Calculated properties

* InGaAl4As4P2 in Cm, on the lattice of InGaAl4Sb4P2: DFT-PBEsol threshold energy for strong absorption (10 per micrometer) 1.812 eV, reflectance (589 nm) 41.93 %, real part of the complex refractive index at 589 nm 4.297, optical extinction coefficient at a wavelength of 589 nm 1.241, real part of the complex refractive index at 193 nm 0.934, optical extinction coefficient at a wavelength of 193 nm 2.229
* AgCo2Nb in Pm-3m: rMS-RPBEl enthalpy of formation 0.16 eV per atom
* HgCu2SiS4 in I-42m: r²SCAN+D3(BJ) computed electronic band gap 0.76 eV
* ordered Rb2MgSn0.5Si0.5 in Amm2: evGW@r²SCAN computed direct gap Eg,dir 0.931 eV
* O in I4/mmm: vdW-DF2 near-Fermi-level density of states (DOS, window half-width ≈ 0.2 eV) 0.485 states/eV per atom, mean carrier speed at the Fermi energy 4.624 10⁵ m/s
* simple cubic Sn: rev-vdW-DF2 atomic volume 30.7 Å³ per atom; vs measured: Sn (I41/amd): volume = 27.06 Å³/atom (298 K, diffraction)
* Ga2Pu in P6/mmm, (11-20) plane strained biaxially by +2.25%: mTASK computed electronic band gap 0.00 eV
* SiO2 in P21: DFT-PBEsol Debye temperature derived from elastic moduli 448.1 K; vs measured: SiO2 (α, P3121): Debye temperature = 572 K (calorimetric, from low-temperature specific heat)
* In2Au4SbBi in Cccm: DFT-PBEsol atomic volume 23.0 Å³ per atom
* ordered GaSbTe2.5Se0.5 in P1: DFT-r2SCAN atomic volume 34.5 Å³ per atom
* KNaMnCl6 in P312: DFT-PBEsol K0 13 GPa
* Zn2Ni9Fe in P4/mmm, (001) plane strained biaxially by -1%: PET-OMat-S (machine-learned potential) atomic volume 11.1 Å³ per atom
* Al3FePt2Hf3 in P-62m: DFT-PBEsol (remark: without LO-TO splitting) highest Γ-point phonon frequency 322 cm-1
* HfZrSnTe6 in R-3: r²SCAN+D3(BJ) near-Fermi-level density of states (DOS, window half-width ≈ 0.4 eV) 0.382 states/eV per atom
* ZrSe2O6 in P-3m1, +3% biaxial strain in the (0001) plane: rev-vdW-DF2 me* 0.80 m_e
* AlCo2Mo in Fm-3m, ferromagnetic alignment: DFT-r2SCAN near-Fermi-level density of states (DOS, window half-width ≈ 0.4 eV) 0.466 states/eV per atom, spin polarization around the Fermi energy 92.95 %, maximum local spin moment 1.372 Bohr magnetons